With PET-OMat-S (machine-learned potential), we obtain for AlGa₂Li₂Ge [P1, #1] a bulk elastic modulus of 48 GPa.

Calculations on ordered ZnSi₀.₅Ge₀.₅P₂ [I-4, #82] with DFT-PBE yield a bulk elastic modulus of 79 GPa.

With Tersoff (force field), we obtain for ordered Si₀.₂₅Ge₀.₇₅ [P-4m2, #115] a bulk elastic modulus of 81 GPa.

Calculations on ZnBe₃STe₂Se [Cm, #8] with r²SCAN+rVV10 yield a bulk elastic modulus of 69 GPa.

With MACE-MPA-0+D3(BJ) (machine-learned potential), we obtain for ordered BaSe₀.₂₅S₁.₇₅ [P1, #1] a bulk elastic modulus of 38 GPa.

Calculations on LuMg [P-6m2, #187] with PET-MAD-S 1.6 (machine-learned potential) yield a bulk elastic modulus of 41 GPa.

Calculations on VNbW₂O₈ [Cmm2, #35] with MACE-MPA-0 (machine-learned potential) (remark: doubtful: it relaxed to a cell whose proportions differ from the given one's by over 8%) yield a bulk elastic modulus of 185 GPa.

With PET-OMat-S+D3(BJ) (machine-learned potential), we obtain for TiBrCl [P4/nmm, #129] a bulk elastic modulus of 55 GPa.

With PET-MAD-S 1.6 (machine-learned potential), we obtain for PbMgSeTe [R3m, #160] a bulk elastic modulus of 46 GPa.

With PET-MAD-S 1.6 (machine-learned potential), we obtain for VNbP₂ [Imm2, #44] a bulk elastic modulus of 173 GPa.

With MEAM (force field), we obtain for Co3Cu [Pm-3m] a bulk elastic modulus of 177 GPa.

With r²SCAN+D3(BJ)-ATM, we obtain for Al₆As₅P [P31m, #157] a bulk elastic modulus of 80 GPa.

With PET-OMAD-S+D3(BJ) (machine-learned potential), we obtain for GaLiSe₂ [R3m, #160] a bulk elastic modulus of 40 GPa.

With DFT-PBEsol, we obtain for pyrite-type SnO₂ a bulk elastic modulus of 212 GPa. In experiments on SnO2 (Pa-3), the bulk modulus is 252 GPa (powder, multi-anvil X-ray diffraction).

Calculations on CdPbTe₂ [R-3m, #166] with MACE-MPA-0 (machine-learned potential) yield a bulk elastic modulus of 42 GPa.

With SevenNet-0+D3(BJ) (machine-learned potential), we obtain for Sb4SSe3Te2 [Cm] a bulk elastic modulus of 39 GPa.